Calculated properties

* cesium-I: r²SCAN+D3 K0 2 GPa [expt.: bulk modulus 2 GPa (measurement temperature between 1 and 300 K)]
* CeCoIn5 (P4/mmm): PBE+D3 K0 74 GPa [expt.: bulk modulus 78.2 GPa (tetragonal HoCoGa5 type, powder, 295 K, high-pressure x-ray diffraction)]
* PrPt2 (Fd-3m): PBE+D3 average volume per atom 19 A^3/atom [expt.: volume 19.09 Å³/atom (diffraction)]
* monoclinic lead chromate: PBE0, Reuss's bound, as under hydrostatic pressure K0 32 GPa [expt.: bulk modulus 57 GPa (powder, 295 K, X-ray diffraction in a diamond cell)]
* Sc2Co (I4/mcm): PBE0 formation energy from the elements -0.1 eV atom⁻¹ [expt.: formation enthalpy -80.2 kJ/mol (give or take 0.02, by direct synthesis calorimetry)]
* Ag6Mo10O33 (P-1): PBE+U (remark: it relaxed far from the starting structure) cell parameter a 7.578 angstrom, b 9.037 angstrom, cell parameter along the c axis 11.741 angstrom, α 73.76 degrees, unit cell parameter beta 75.71 degrees, γ 72.41 degrees
* PrLuSe3 (Cmcm), on the r2SCAN+rVV10 structure: PBE0 (remark: 4f levels left out) theoretical electronic band gap 1.7 eV [expt.: optical gap 1.56 eV (at an unstated temperature, by diffuse reflectance)]
* rock-salt ThN (Fm-3m): B3LYP average volume per atom 18 A^3/atom [expt.: volume 17.01 Å³/atom (diffraction)]